crystal	symmetry	case	lab value	method	remark	result
monoclinic InTaO4	-	-	-	r²SCAN+rVV10	-	elastic constant C33 316 GPa; elastic constant C44 79.2 GPa; elastic constant C66 78.7 GPa
NaCl-type LiH	-	-	C44 = 47.2 GPa (0 K, adiabatic, 7Li isotope)	r²SCAN+D4	-	elastic constant C33 85.1 GPa; elastic constant C44 52.6 GPa; elastic constant C66 52.6 GPa
MnSiO3 clinopyroxene	-	-	bulk modulus = 102 GPa (clinopyroxene P21/c)	optB88-vdW, Reuss's bound, as under hydrostatic pressure	-	bulk modulus 72 GPa
cubic RbBH4	#216	-	-	LAK	-	elastic constant C33 42.3 GPa; elastic constant C44 5.9 GPa; elastic constant C66 5.9 GPa
B2 YIr	Pm-3m	-	formation enthalpy = -132 kJ/mol (powder, direct synthesis calorimetry at 1473 K)	RPBE	-	energy of formation -0.8 eV per atom
zinc-blende InSb	F-43m	on the r2SCAN+rVV10 structure	band gap = 0.17 eV (298 K, direct)	G0W0@HSE06	-	calculated band gap 0.4 eV
BaNd2Ti3O10	P21/m	on the r2SCAN+rVV10 structure	-	r2SCAN meta-GGA	it relaxed far from the starting structure	electronic permittivity 4.91
ThOSe	#129	-	volume = 19.10 Å³/atom (diffraction)	DFT (PBE)	-	volume 19 Å³ per atom